Computed values

crystal	space group	theory	result	measured
Pt$_{8}$Al	I4/mmm	PET-OMat-S (machine-learned potential)	elastic stiffness constant C$_{44}$ 80.31 GPa; Hill-averaged Poisson ratio 0.389; v$_{L}$ (polycrystal) 3.995 km/s; polycrystalline transverse sound velocity 1.702 km/s; θ$_{D}$ from elastic constants 230.4 K	-
Ti$_{2}$TaC$_{2}$N	P$\bar{3}$m1	MACE-MPA-0 (machine-learned potential)	elastic stiffness constant C$_{44}$ 192.0 GPa; Hill-averaged Poisson ratio 0.242; v$_{L}$ (polycrystal) 8.141 km/s; polycrystalline transverse sound velocity 4.751 km/s; θ$_{D}$ from elastic constants 720.3 K	-
BaPt4Al4	I4/m	PET-MAD-S 1.6 (machine-learned potential)	elastic stiffness constant C$_{44}$ 33.23 GPa; Hill-averaged Poisson ratio 0.329; v$_{L}$ (polycrystal) 4.194 km/s; polycrystalline transverse sound velocity 2.119 km/s; θ$_{D}$ from elastic constants 261.1 K	-
MgPb$_{3}$SnS$_{5}$	R3m	PET-MAD-S 1.6 (machine-learned potential)	elastic stiffness constant C$_{44}$ 42.02 GPa; Hill-averaged Poisson ratio 0.292; v$_{L}$ (polycrystal) 3.939 km/s; polycrystalline transverse sound velocity 2.134 km/s; θ$_{D}$ from elastic constants 244.1 K	-
Cr$_{4}$Fe$_{5}$	I4/mmm	PET-OMat-S (machine-learned potential)	elastic stiffness constant C$_{44}$ 104.2 GPa; Hill-averaged Poisson ratio 0.262; v$_{L}$ (polycrystal) 5.930 km/s; polycrystalline transverse sound velocity 3.367 km/s; θ$_{D}$ from elastic constants 495.4 K	-
ZnGa$_{2}$SiAs$_{4}$	I$\bar{4}$2m	SevenNet-0+D3(BJ) (machine-learned potential)	elastic stiffness constant C$_{44}$ 28.25 GPa; Hill-averaged Poisson ratio 0.345; v$_{L}$ (polycrystal) 4.339 km/s; polycrystalline transverse sound velocity 2.109 km/s; θ$_{D}$ from elastic constants 250.8 K	-
Ca$_{3}$Au$_{2}$AgIn$_{3}$	P$\bar{6}$2m	PET-OMat-S (machine-learned potential)	elastic stiffness constant C$_{44}$ 31.22 GPa; Hill-averaged Poisson ratio 0.334; v$_{L}$ (polycrystal) 3.136 km/s; polycrystalline transverse sound velocity 1.567 km/s; θ$_{D}$ from elastic constants 180.0 K	-
NaMg$_{2}$AlS$_{4}$	I$\bar{4}$2m	WC	elastic stiffness constant C$_{44}$ 24.88 GPa; Hill-averaged Poisson ratio 0.353; v$_{L}$ (polycrystal) 5.101 km/s; polycrystalline transverse sound velocity 2.430 km/s; θ$_{D}$ from elastic constants 287.7 K	-
V$_{3}$Ru$_{2}$	P4/mmm	MACE-MPA-0 (machine-learned potential)	elastic stiffness constant C$_{44}$ 97.28 GPa; Hill-averaged Poisson ratio 0.341; v$_{L}$ (polycrystal) 6.285 km/s; polycrystalline transverse sound velocity 3.087 km/s; θ$_{D}$ from elastic constants 432.8 K	-
Au5Al	P-62m	EAM (force field)	elastic stiffness constant C$_{44}$ 19.49 GPa; Hill-averaged Poisson ratio 0.412; v$_{L}$ (polycrystal) 3.299 km/s; polycrystalline transverse sound velocity 1.273 km/s; θ$_{D}$ from elastic constants 166.9 K	-
tI32-BaGe$_{3}$	-	MACE-MPA-0 (machine-learned potential)	elastic stiffness constant C$_{44}$ 20.86 GPa; Hill-averaged Poisson ratio 0.294; v$_{L}$ (polycrystal) 3.582 km/s; polycrystalline transverse sound velocity 1.936 km/s; θ$_{D}$ from elastic constants 218.8 K	Debye temperature 266 K (polycrystal, calorimetric, normal-state heat capacity)
Ba$_{4}$ZrTaRu$_{2}$O$_{12}$	R$\bar{3}$m	MACE-MPA-0 (machine-learned potential)	elastic stiffness constant C$_{44}$ 17.63 GPa; highest zone-center phonon frequency of the computed cell 742.3 cm-1; Hill-averaged Poisson ratio 0.361; v$_{L}$ (polycrystal) 4.895 km/s; polycrystalline transverse sound velocity 2.283 km/s; θ$_{D}$ from elastic constants 311.4 K	-